DFT results

## AlCo4Si3 (Im-3m)
GGA-PBEsol results
V/N: 10.6 A^3/atom

## K3Ta2BiO9 (P-3m1), +2.25% biaxial strain in the (0001) plane
HSE results
V/N: 13.5 A^3/atom

## magnesium telluride (MgTe) (R3m)
mBEEF results
V/N: 33.7 A^3/atom
lab value: MgTe (P63mc): volume 33.00 Å³/atom (diffraction)

## germanium dioxide (GeO2) (Pna2_1)
SevenNet-0 (machine-learned potential) results
V/N: 16.3 A^3/atom
lab value: GeO2 (P42/mnm): volume 9.26 Å³/atom (diffraction)

## Na2SrSiO4 (I-42m)
GGA-PBEsol results
V/N: 13.1 A^3/atom

## La6O2Zr3 (I4/mmm)
r2SCAN+rVV10 results
V/N: 27.9 A^3/atom

## Cs2Ca2Br5Cl (Amm2)
PBEsol+D3(BJ) results
V/N: 32.2 A^3/atom

## GeSSc2Te3 (R3m), -1% biaxial strain in the (0001) plane
r2SCAN+rVV10 results
V/N: 25.8 A^3/atom

## Hf4Pt4Zn3Hg (P-1)
MACE-MPA-0 (machine-learned potential) results
V/N: 17.7 A^3/atom

## GeSiSn (P3m1), +1% biaxial strain in the (0001) plane
HSE results
V/N: 26.1 A^3/atom

## Mg2MnY2Zn (I4mm)
GGA-PBEsol results
V/N: 21.6 A^3/atom

## HgSSe4Zn4 (R3m), +1% biaxial strain in the (10-10) plane
r²SCAN results
V/N: 23.6 A^3/atom